- rhombohedral ordered Cd0.4Zn0.6S0.6Te0.4 (#160): DFT-r2SCAN cell volume per atom 25.4 A^3/atom
- trigonal In6AsP5 (#157): DFT-HSE06 calculated direct band gap 1.278 eV
- Ba2FeIrO6 (P-3m1): PBE+U maximum atom-resolved spin moment 4.200 Bohr magnetons
- monoclinic PdPtB (#8): DFT-PBEsol ΔHf -0.29 eV per atom
- tetragonal LaCoSn (#129): DFT (LDA) cell volume per atom 22.3 A^3/atom
- orthorhombic ordered Zr2ZnIn0.25Ga0.75 (#71): PET-OMAD-S (machine-learned potential) cell volume per atom 18.3 A^3/atom
- FeCo3Au3 (Cm), +3% uniaxial strain along [100], other dimensions held: DFT-HSE06 (remark: doubtful: the cells may be in different spin or electronic states, so their differences needn't come from the stated change) magnetic moment 1.36 Bohr magnetons per atom
- tetragonal CrPt2In (#123): DFT-PBEsol cell volume per atom 15.8 A^3/atom
- monoclinic Cu2Al9 (#14): EAM (force field) cell volume per atom 15.5 A^3/atom
- tetragonal Pb2NiO3F (#129): r2SCAN+rVV10 cell volume per atom 13.6 A^3/atom
- rhombohedral Pb6CdSTe6 (#160): PET-MAD-S 1.6 (machine-learned potential) (remark: without LO-TO splitting) highest-frequency Γ mode without LO–TO splitting 195 1/cm
- ScHf2NbC4 (P2/m): DFT-r2SCAN ΔHf -0.98 eV per atom
- triclinic LuPd3Au (#1): r2SCAN-L density of electronic states g(E) within roughly 0.4 eV on either side of the Fermi level 0.502 states/eV per atom
- W3VS8 (P-6m2): PBEsol+DMFT largest long-lived d-shell local moment in the paramagnetic state 0.472 Bohr magnetons, largest instantaneous d-shell moment m_inst 1.815 Bohr magnetons, quasiparticle mass enhancement 1.430
- monoclinic Zr2CoGe2 (#12): OFR2 (remark: doubtful: it includes the strain energy of another functional's geometry) ΔHf -0.77 eV per atom
- hexagonal KCdCO3F (#187), at 1.5 GPa: HSE06@PBE calculated band gap 3.87 eV [observed: KCdCO3F (P-6m2) at ambient pressure: optical gap 5.46 eV (powder, UV-vis diffuse reflectance)]